Calculated properties

crystal; space group; method; result; expt.
Ba₆BiB₃S₁₂; P2₁/c, no. 14; rVV10; enthalpy of formation -1.52 eV/atom; -
Ba₃GeS₅; Pnma, no. 62; PBE+D3; mean atomic volume 27.1 Å³/atom; volume 27.49 Å³/atom (296 K, diffraction)
BaB₆; Pm3̄m, no. 221; r2SCAN+D4; "single-crystal elastic constant C33 404 GPa; single-crystal elastic constant C44 117 GPa; single-crystal elastic constant C66 117 GPa"; -
SrAl₂O₄; P2₁, no. 4; MS2; enthalpy of formation -3.14 eV/atom; formation enthalpy -2338.9 kJ/mol (298 K)